Computed values

WMoSTe3 (space group #156), Bi dopant on a Mo site (BiMo), 1/4 substitution | DFT (PBE) | calculated energy gap between occupied and unoccupied states: 0.000 eV
CuAu-type LiBi(110) surface, 14.2-Å-thick slab | optB86b-vdW | E_vac − EF: 3.95 eV
cubic SrF2 (space group #225) | PET-MAD-S 1.6+D3(BJ) (machine-learned potential) | maximum zone-centre vibrational frequency of the computational cell: 354.5 cm^-1
FeCoNi2 (space group #47) | DFT (r2SCAN) | magnetization M: 1.52 μ_B/atom
ZrSiC2 (space group #156) | MACE-MPA-0 (machine-learned potential) | volume: 13.6 Å³ per atom
Cu5NiO8 (space group R-3m) | DFT (PBEsol) (remark: doubtful: it includes the strain energy of another functional's geometry) | mixing enthalpy with respect to Fd-3m Ni3O4 and Fd-3m Cu3O4: -41.46 meV/atom
HfZrSi2O8 (space group #82), neutral Zr monovacancy (VZr), 60-atom supercell, referenced to the pure elements | PW91 (remark: doubtful: it includes the strain energy of another functional's geometry) | defect formation enthalpy ΔHf: 16.33 eV
wurtzite ZnTe(10-10) surface (space group #186), 7.4-Å-thick slab | HSE06@PBE | ionization potential (IP): 5.67 eV; vs observed: ZnTe (phase not stated): ionisation energy 5.76 eV (photothreshold)
ordered Sc0.75Al0.25N(010) surface (space group #12), 6.2-Å-thick slab | DFT (PBEsol) | surface energy σ: 2.66 J/m²
Sn2InSbSe5 (space group #8) | revPBE (remark: doubtful: it includes the strain energy of another functional's geometry) | mixing enthalpy with respect to Cm Sn2Sb2Se5 and Cm Sn2In2Se5: 2.701 meV/atom
Zr5CuPb3 (space group P63/mcm), Ni substituting for Cu, 1 in 4 | DFT (PBE) | length of lattice vector a: 8.782 Å | unit cell dimension c: 5.956 Å | average bond length at the dopant site (8 nearest neighbors): 2.727 Å | relative change in volume per atom: -0.042 %
GaAsP2Se6 (space group #146), 2D sheet, 4 monolayers | HSE06@PBE (remark: doubtful) | EA: 4.17 eV
InAlAsSb (space group #6) | DFT (PBE) | length of lattice vector a: 7.593 Å | b: 4.374 Å | unit cell dimension c: 7.600 Å | ρ: 4.726 g/cm^3 | mean NN distance: 2.607 Å | lattice parameter β (conventional cell): 109.6 °
Al3InP4 (space group P-43m), neutral In vacancy, 32-atom cell, from the pure elements | PET-OMat-S (machine-learned potential) | defect formation enthalpy ΔHf: 4.31 eV
WC-type NbN(11-20) surface, 14.8-Å-thick slab | LDA (VWN) | N(E) within ~0.2 eV of EF: 0.361 states/eV per atom
AlInO3 (space group P63/mmc), (10-10) surface, 11.3 Å film | PBE0@PBE | EA: 3.53 eV
Janus SnSSe (space group #156) | DFT (LDA) | volume: 23.0 Å³ per atom
CdHgBe2S4(11-20) surface (space group #156), 9.3-Å-thick slab | PBE0@PBE | calculated min. direct gap: 3.274 eV
InGa2AlSb2As2 (space group #8) | DFT (PBE) | bulk elastic modulus: 50 GPa
KAgBr2 (space group #164) | DFT (PBE) | mh* (harmonic average over directions): 1.114 m₀
MnFeNi(11-20) surface (space group #156), 4.9-Å-thick slab | DFT (PBEsol) (remark: doubtful) | N(E) within ~0.2 eV of EF: 1.743 states/eV per atom
BiS2(001) surface (space group #12), 22.0-Å-thick slab | DFT (PBEsol) (remark: doubtful: it includes the strain energy of another functional's geometry) | surface energy σ: 0.20 J/m²
B1 PbSe(001) surface, 18.3-Å-thick slab | DFT (PBE) | ionization potential (IP): 4.26 eV
Fe3Ni2(001) surface (space group #71), 6.6-Å-thick slab | DFT (PBEsol) | E_vac − EF: 4.60 eV
CoNiSi4(100) surface (space group #12), 18.5-Å-thick slab | r2SCAN+rVV10 | N(E) within ~0.2 eV of EF: 0.181 states/eV per atom
zinc-blende CdTe | bond-order (force field) | volume: 34.1 Å³ per atom; vs observed: volume 34.01 Å³/atom (diffraction)
GaVGe2(11-20) surface (space group #156), 4.1-Å-thick slab | DFT (PBEsol) | mean NN distance: 2.476 Å | film thickness (nucleus to nucleus): 2.852 Å | shortest interatomic distance: 2.298 Å
ScGe2SbS5 (space group #156), 2D sheet, 2 monolayers | DFT (r2SCAN) (remark: doubtful) | E_vac − EF: 6.57 eV
KCu4S3 (space group #123), neutral K monovacancy (VK), 32-atom supercell, referenced to the pure elements | WC (remark: doubtful: it includes the strain energy of another functional's geometry) | defect formation enthalpy ΔHf: 2.91 eV
SnS (space group #62) | AM05 | calculated VBM–CBM gap: 0.67 eV; vs observed: band gap 1.1 eV (orthorhombic, approximate)
YSc2N3 (space group #71) | PET-MAD-S 1.6 (machine-learned potential) (remark: without LO-TO splitting) | maximum zone-center phonon frequency (no LO-TO splitting): 542 cm^-1
Cd4S2TeSe (space group #6) | WC | heat of formation: -0.53 eV per atom